First-principles data

Q: What does MACE-MPA-0 (machine-learned potential) give for Mo2CoS4 (molybdenum cobalt sulfide) (#12) (+0.5% equibiaxial strain in (001))?
A: The volume is 15.4 Å³ per atom.
Experiment gives unstrained Mo2CoS4 (C2/m) a volume of 15.82 Å³/atom (diffraction).